## tin niobium sulfide (SnNbS$_2$) (P6$_3$/mmc, #194)
r²SCAN+rVV10 results
minimum plasma energy over polarizations: 2.09 eV
solar absorptance of a flat surface: 50 %
Q$_{LSP}$ (−ε′/ε″) at 633 nm: 0.00
optical reflectivity at a wavelength of 633 nm: 45 %
T$_{vis}$ (daylight, 10 nm thick film): 44 %
variation of reflectance R with polarisation at 633 nm: 13 points

## barium tin sulfide (Ba$_3$SnS$_4$) (R3m, #160)
r²SCAN+rVV10 results
electron density-of-states effective mass: 2.20 m0
effective electron mass m$_n$* in the direction of lowest mass: 0.75 m0
electron effective mass in the heaviest direction: 0.93 m0
CB to CB+1 separation ΔE at the CBM k-point: 0.10 eV
density of states effective mass of holes m$_{dh}$: 0.41 m0
m$_h$* along the lightest direction: 0.36 m0

## monoclinic NdNbO$_4$
r²SCAN, of the electrons alone, at long wavelengths results
n: 2.098
birefringence Δn: 0.102

## ThZr(CN$_2$)N$_2$ (P4mm, #99)
DFT (r2SCAN) results
V/N: 17.2 Å^3/atom

## CdSc2Se4 (Fd-3m)
r²SCAN+rVV10 results
wavenumber of the lowest optical phonon at the Γ point: 62 cm⁻¹
top of the phonon spectrum at Γ with the LO–TO correction applied: 303 cm⁻¹

## Y$_3$Pd$_4$ intermetallic (R-3, #148)
r²SCAN, from the optical spectrum results
plasma frequency of the Drude term: 2.95 eV

## TlIF$_4$ (C2/m, #12)
hybrid DFT (HSE06) results
V/N: 23.3 Å^3/atom

## cerium platinum silicide (CePt$_5$Si) (P4/mmm, #123)
DFT (r2SCAN) results
V/N: 16.8 Å^3/atom

## NaCl-type ScBi
DFT (r2SCAN) results
phonon-limited resistivity at 300 K along the most conductive direction (r2SCAN): 19.58 μΩ-cm
resistivity anisotropy ρ$_{max}$/ρ$_{min}$ (r2SCAN): 1
Ziman resistivity ρ$_e$-ph at T = 77 K: 2.97 μΩ-cm
phonon-limited temperature coefficient of resistivity α (r2SCAN, 300 K): 0.364 % per K
Drude relaxation time at 300 K (r2SCAN): 40.7 fs
intraband plasma energy at the r2SCAN level: 2.48 eV

## YSbO$_3$ (P2$_1$/c, #14)
a learned potential, which relaxed it where DFT didn't results
MLIP equilibrium volume V$_0$: 16.15 Å^3/atom
E$_{form}$ (relaxed and evaluated with an ML potential): -2.738 eV/atom
energy above the hull after geometry optimization with a machine-learning force field alone: 87 meV atom⁻¹

## scandium phosphide (Sc$_3$P) (Pnma, #62)
a learned potential, quasi-harmonic to first order, on a structure that the potential relaxed and DFT didn't results
average linear thermal expansion coefficient at 300 K (machine-learning potential): 9.8 10⁻⁶/K
average coefficient of linear thermal expansion between 300 and 1000 K from a machine-learned interatomic potential: 10.5 10⁻⁶/K
average Grüneisen parameter at 300 K from a machine-learning potential: 1.24
thermal pressure coefficient at 300 K from a machine-learning potential: 2.29 MPa/K
MLIP-predicted coefficient of thermal expansion α$_a$ at 300 K: 9.2 10⁻⁶/K
MLIP-predicted axial thermal expansion coefficient α$_b$ at 300 K: 12.5 10⁻⁶/K

## strontium iodide (SrI$_2$) (Pnnm, #58)
r²SCAN+rVV10 results
V/N: 46.1 Å^3/atom
observed: SrI2 (Pbca): volume 41.18 Å³/atom (diffraction)

## Hg$_3$AsSe$_4$I (P6$_3$mc, #186)
r²SCAN+rVV10 results
electron density-of-states effective mass: 0.41 m0
effective electron mass m$_n$* in the direction of lowest mass: 0.19 m0
electron effective mass in the heaviest direction: 0.61 m0
CB to CB+1 separation ΔE at the CBM k-point: 0.69 eV
density of states effective mass of holes m$_{dh}$: 5.65 m0
m$_h$* along the lightest direction: 0.70 m0

## AgAlGeSe$_4$ (I-4, #82)
hybrid DFT (HSE06) results
calculated smallest direct gap: 2.59 eV

## Sr5Hg7Ti12O36 (Immm)
r²SCAN with independent particles and HSE06's gap results
IPA optical dielectric constant: 5.99
Abbe no.: 12.9
polarization anisotropy of the absorption onset: 0.22 eV
photovoltaic efficiency limit for an absorber thickness of 500 nm: 2.7 %
α(589 nm): 0.00 per μm

## Ba2PdSn (Amm2)
DFT (r2SCAN) results
mass density: 5.73 g/cm3
decomposition energy ΔE$_d$ (compound minus competing phases): 90 meV atom⁻¹
cohesive energy per atom: 3.53 eV/atom
density of states at the Fermi energy: 0.43 per eV per atom